DFT results

In2MgTe4 (No. 82) by PBEsol (remark: without LO-TO splitting) → highest zone-center phonon frequency 257 cm-1
InBN2 (No. 160) by revPBE → hole mass (harmonic mean over directions) 0.327 m_e
AuLiSb (No. 215) by PET-OMAD-S (machine-learned potential) → highest zone-centre vibration of the computed cell 305.9 cm⁻¹, energy relative to the F-43m order 100.6 meV/atom
Y4As2O3 (No. 187) by PBEsol → formation energy -2.40 eV/atom
Co4Al3Fe (P4/mmm) by LDA → net magnetic moment 0.66 μB/atom
BiSbSe2Br2 (No. 11) by PBE+D3(BJ) → calculated band gap 1.24 eV
Y2O3 (No. 167) by RPBE (remark: doubtful: it includes the strain energy of another functional's geometry) → formation energy -3.37 eV/atom; vs lab value: Y2O3 (Ia-3): formation enthalpy = -1905.3 kJ/mol (298 K)
NiCrTe2 (No. 160) by PBE → density 5.810 g/cm³, mean distance to the nearest neighbour 2.540 Å, lattice constant a 4.147 Å, lattice constant c 21.07 Å, mean distance from the Ni site to its 4 nearest neighbours 2.501 Å
Zn2MgO3 (No. 8) by PBEsol → mean distance from the Mg site to its 4 nearest neighbours 1.967 Å
cubic perovskite PbCsF3, -1.5% biaxial strain parallel to (001) by PBE+D3 → energy relative to the unstrained cell 3.343 meV/atom, mean in-plane stress, positive in tension -1.591 GPa
Mg2SiO4 (No. 164), uniaxial strain ∥ [0001]: +2% by PBEsol → energy relative to the unstrained cell 3.998 meV/atom, uniaxial stress, positive in tension 6.145 GPa
BiAuS2 (No. 156) by LDA → density of states within about 0.2 eV of the Fermi level 0.258 states/eV per atom, mean Fermi velocity 5.351 10⁵ m/s
WN (No. 187), same cell size and shape as NbN by PET-OMat-S (machine-learned potential) → bulk modulus 258 GPa; vs lab value: unstrained WN (P-6m2): bulk modulus = 342 GPa (powder, hydrostatic volume compression)
w-BN (No. 186) by GW (G0W0@PBE) → calculated band gap 6.79 eV; vs lab value: BN (hexagonal, P63/mmc): band gap = 5.97 eV (bulk)
Al2Ca (No. 139), same cell size and shape as CaCd2 by PBEsol → mean Fermi velocity 8.429 10⁵ m/s
Ag2TaNbO6 (C2/c) by PBE → calculated band gap 2.21 eV
β-Si3N4 (P63/m), at 2.5 GPa by HSE06@PBE → calculated smallest direct gap 6.067 eV; vs lab value: Si3N4 (cubic spinel, Fd-3m) at ambient pressure: band gap = 4.8 eV (powder, soft X-ray absorption and emission spectroscopy)
ordered AlP0.25As0.75 (No. 38), ε_biax = +2.25% in the (001) plane, all other strains zero by LDA → calculated smallest direct gap 1.349 eV
FeInO3 (No. 63) by r²SCAN → largest spin moment on one atom 4.000 μB
HgCd2Te3 (No. 119) by PBEsol (remark: without LO-TO splitting) → highest zone-center phonon frequency 148 cm-1
Ir6NbBaSi4 (No. 191) by PBEsol → calculated band gap 0.00 eV
LaLuAl2O6 (R32), +2.4% biaxial strain in the (0001) plane by rSCAN → calculated smallest direct gap 5.307 eV
HfWO5 (I4mm) by MACE-MPA-0 (machine-learned potential) (remark: without LO-TO splitting) → highest zone-center phonon frequency 924 cm-1
TaScC2 (No. 194) by PET-MAD-S 1.6 (machine-learned potential) (remark: without LO-TO splitting) → highest zone-center phonon frequency 659 cm-1
TiCa2GeN4 (No. 82) by PBEsol → mean electron effective mass 1.02 m_e
CdNiO4 (No. 74), under an applied pressure of 6 GPa by LDA → density of states within about 0.4 eV of the Fermi level 0.238 states/eV per atom
TiCd (P4/nmm) by LAK → volume 20.1 Å³/atom; vs lab value: volume = 18.88 Å³/atom (diffraction)
In2Gd3As4 (No. 58) by PBE+U → formation energy -0.85 eV/atom
2H-WTe2 (P63/mmc), -4.5% biaxial strain in the (0001) plane, other dimensions held by rev-vdW-DF2 → energy relative to the unstrained cell 59.21 meV/atom, mean in-plane stress, positive in tension -8.787 GPa
NbSI2, free-standing 2D crystal by AM05 → electron affinity 4.48 eV
NiCrO4 (Pnma) by PBEsol+U (remark: doubtful) → hole mass (harmonic mean over directions) 3.709 m_e
Al2Pd2Sm (No. 139) by PBE → density 6.988 g/cm³, mean distance to the nearest neighbour 2.683 Å, lattice constant a 4.353 Å, lattice constant c 10.46 Å, mean distance from the Al site to its 5 nearest neighbours 2.554 Å